TiCoPtZn (space group F-43m); r2SCAN meta-GGA; ε″ (interband, 0.5 eV) 50; ε″ (interband, 0.75 eV) 17; ε″ (interband, 1 eV) 18; ε″ (interband, 1.25 eV) 18; ε″ (interband, 1.5 eV) 19; ε″ (interband, 2 eV) 26
LiCe2I6 (space group P-1); r2SCAN+rVV10; average volume per atom 40.3 Å³/atom
NiPt (space group P4/nmm); r2SCAN meta-GGA; DOS at E_F with SOC 0.80 per eV per atom; cohesive energy with SOC 4.91 eV atom⁻¹
LaYCo₂ (space group Amm2); r2SCAN meta-GGA; C11 94.6 GPa; C12 38.9 GPa; C13 35.5 GPa; C22 93.3 GPa; C23 43.2 GPa; C33 40.8 GPa
MnSbTe (space group P21/c); r2SCAN+rVV10; DOS at E_F with SOC 0.26 per eV per atom
Ba3LaO4 (space group I4/mmm); r2SCAN meta-GGA; average volume per atom 20.0 Å³/atom
K2Cu2ThSe4 (space group C2/m); r2SCAN+rVV10; effective mass of electrons 0.80 m_0
BaGaSn (space group P6₃/mmc); r2SCAN meta-GGA; ρλ figure of merit along the worst transport axis 33.7 ×10⁻¹⁶ Ω m²
Fe₂Co₃Ge (space group P-3m1); r2SCAN meta-GGA; plasma frequency ω_p 5.78 eV; Fermi-surface rms average of v_F 9.53 ×10⁵ m/s; λ × ρ_0 14.8 ×10⁻¹⁶ Ω m²; minimum plasma frequency 5.71 eV; Drude plasma energy (maximum over directions) 5.81 eV; ρλ along the most favorable axis 14.4 ×10⁻¹⁶ Ω m²
CaLaCrTiO6 (space group Pc); HSE06 hybrid DFT; calculated smallest valence-to-conduction band separation at the same k-point 3.77 eV
K₂Sr₃Si₃O₁₀ (space group C2/c); r2SCAN meta-GGA; calculated smallest valence-to-conduction band separation at the same k-point 5.32 eV
La₃Pt₄Sn₄ (space group Immm); r2SCAN meta-GGA; ε″ (interband, 3 eV) 11; ε″ (interband, 5 eV) 8.6
CsRbK₄Bi₂ (space group P-6m2); r2SCAN+rVV10; number of 5p electrons per cesium atom in filled states 6.0; Cs 5p-band center vs. VBM (occupied states) -9.61 eV; number of 4p electrons per rubidium atom in filled states 6.0; Rb 4p-band center vs. VBM (occupied states) -12.30 eV; number of 3p electrons per potassium atom in filled states 6.0; K 3p-band center vs. VBM (occupied states) -15.28 eV
Ti₃Ru₂Pt (space group P4/mmm); r2SCAN meta-GGA; R(450 nm) 55 %; R(550 nm) 52 %; R(633 nm) 52 %; R(650 nm) 53 %
Sc₃Ni₂Ag (space group P4/mmm); r2SCAN meta-GGA; 3d-projected local density of states at the Fermi level per eV per scandium atom 0.65; 3d-projected local density of states at the Fermi level per eV per nickel atom 0.45; 4d-projected local density of states at the Fermi level per eV per silver atom 0.055
CrThSe₃ (space group Pnma); r2SCAN meta-GGA; nearest-neighbour bond length d(Cr–Se) 2.54 angstrom; nearest-neighbour bond length d(Th–Se) 2.92 angstrom
La₂PtCuSn₄ (space group Amm2); r2SCAN meta-GGA; average Bader volume of La 24.5 Å^3; average Bader volume of Pt 26.2 Å^3; average Bader volume of Cu 17.1 Å^3; average Bader volume of Sn 26.8 Å^3
Cs₆Br₃ClF₂ (space group C2/m); r2SCAN+rVV10 shifted to the HSE06 gap; direct absorption onset at α = 1 μm⁻¹ 5.67 eV; calculated absorption edge offset above E_g 0.07 eV; direct absorption onset at α = 10 μm⁻¹ 6.30 eV; coefficient of direct absorption for 589 nm light 0.00 per μm; ideal solar cell efficiency for a 0.5 μm thick absorber with direct absorption only 0.0 %
MgCrO₄ (magnesium chromate) (space group Cmcm); r2SCAN meta-GGA; electron effective mass along c 2.4 m_0; electron mass parallel to the b-axis 2.6 m_0; electron effective mass along a 6.1 m_0
RhSbO₄ (space group I4₁md); r2SCAN shifted to the HSE06 gap; static index of refraction (electronic only) 2.38; optical permittivity ε_opt 5.65; 589 nm refractive index 2.53; long-wavelength birefringence 0.185; Δn(589 nm) 0.178; direct absorption onset at α = 1 μm⁻¹ 2.63 eV
Zr₄Ga₃Ge (space group Pmm2); r2SCAN meta-GGA; number of 4s electrons per germanium atom in filled states 1.3; germanium 4s band centre (filled states only, Fermi level at zero) -9.13 eV; number of 4p electrons per germanium atom in filled states 3.0; germanium 4p band centre (filled states only, Fermi level at zero) -3.14 eV
Ba₂InO₃I (space group P4/nmm); r2SCAN+rVV10; number of 5p electrons per barium atom in filled states 5.9; Ba 5p-band center vs. VBM (occupied states) -10.86 eV; number of 5s electrons per indium atom in filled states 0.6; In 5s-band center vs. VBM (occupied states) -4.91 eV; number of 5p electrons per indium atom in filled states 0.8; In 5p-band center vs. VBM (occupied states) -2.74 eV
Cs₃Bi₂PuTe₆ (space group C2/m); HSE06 hybrid DFT; calculated smallest valence-to-conduction band separation at the same k-point 2.23 eV
MoCo₅ (space group P-62m); r2SCAN meta-GGA; ε″ (interband, 3 eV) 31; ε″ (interband, 5 eV) 7.2
MoNi₁₄Pt (space group Amm2); r2SCAN meta-GGA; plasma frequency ω_p 3.16 eV; Fermi-surface rms average of v_F 2.01 ×10⁵ m/s; λ × ρ_0 12.2 ×10⁻¹⁶ Ω m²; minimum plasma frequency 2.26 eV; Drude plasma energy (maximum over directions) 3.62 eV; ρλ along the most favorable axis 9.26 ×10⁻¹⁶ Ω m²
La₄Br₅Cl (space group C2/m); r2SCAN+rVV10; plasma frequency ω_p 2.00 eV; Fermi-surface rms average of v_F 4.01 ×10⁵ m/s; λ × ρ_0 51.0 ×10⁻¹⁶ Ω m²; minimum plasma frequency 1.47 eV; Drude plasma energy (maximum over directions) 2.50 eV; ρλ along the most favorable axis 33.2 ×10⁻¹⁶ Ω m²
FrHgCl2 (space group I4mm); r2SCAN+rVV10 shifted to the HSE06 gap; ordinary refractive index at 589 nm 2.36; refractive index along the c axis at 589 nm 2.20
Ba2RhIr (space group R3m); r2SCAN+rVV10; Bader partial charge averaged over Ba sites 0.89 e; Bader partial charge averaged over Rh sites -0.71 e; Bader partial charge averaged over Ir sites -1.07 e
AgPb₂PuO₆ (space group R3); r2SCAN+U; ΔE_hull 163 meV atom⁻¹; density 9.31 g cm⁻³
Mg₃RhIn₂ (space group Cmmm); r2SCAN meta-GGA; average Bader volume of Mg 6.7 Å^3; average Bader volume of Rh 33.5 Å^3; average Bader volume of In 32.0 Å^3
Ag₂Cr₂O₇ (silver bichromate) (space group P-1); r2SCAN meta-GGA; average volume per atom 13.3 Å³/atom [observed: volume = 13.74 Å³/atom (diffraction)]
MnAsTe₄ (space group P2/m); r2SCAN+rVV10; Bader partial charge averaged over Mn sites 0.84 e; Bader partial charge averaged over As sites 0.15 e; Bader partial charge averaged over Te sites -0.25 e